DFT results

crystal, space group, case, functional, remark, volume [Å³/atom], lab value
orthorhombic MnIr2, "Cmmm, orthorhombic", -, HSE06, -, 14.2, -
AlBSb2, P-4m2, -, rMS-RPBEl, -, 23.9, -
orthorhombic NaTl3Br4, "Cmmm, orthorhombic", -, MACE-MPA-0 (machine-learned potential), -, 36.3, -
SrAl2S4, I422, -, PET-OMat-S (machine-learned potential), -, 24.0, -
orthorhombic titanium dioxide, "Pna21, orthorhombic", -, r2SCAN, -, 24.2, TiO2 (P42/mnm): volume 10.41 Å³/atom (diffraction)
B2NP, I-42d, at 1.5 GPa, r2SCAN, -, 8.5, -
cubic Zr2VMo, "Fm-3m, cubic", -, HSE06, not the ground state; doubtful, 18.9, -
monoclinic AgAl6, "C2/m, monoclinic", -, PBEsol, -, 16.3, -